PBE gives monoclinic AlNbO4 (space group C2/m) (+4.5% biaxial strain in the (100) plane, other dimensions held) a mean electron mass of 1.66 electron masses.
PBEsol gives BaSr₂Zr₃O₉ (space group No. 164) (on the lattice of BaSr2Ti3O9) a mean electron mass of 0.42 electron masses.
r²SCAN gives Al₂O₃ (space group No. 148) (+1% uniaxial strain along [0001]) a mean electron mass of 0.40 electron masses.
rev-vdW-DF2 gives In₂GaAl₃P₂N₄ (space group No. 1) (+2.4% biaxial strain in the (001) plane) a mean electron mass of 0.13 electron masses.
Measurements on unstrained GaN (wurtzite, P63mc) find an electron mass of 0.2 m_e. LDA gives wurtzite GaN (space group P63mc) (+3% biaxial strain in the (0001) plane) a mean electron mass of 0.15 electron masses.
r²SCAN predicts that MgLa₂TiO₆ (space group No. 123) (remark: doubtful) has a mean electron mass of 0.64 electron masses.
PBE predicts that GeHf₂O₆ (space group No. 5) has a mean electron mass of 0.63 electron masses.
PBEsol predicts that La₂ScAlO₆ (space group No. 123) has a mean electron mass of 0.56 electron masses.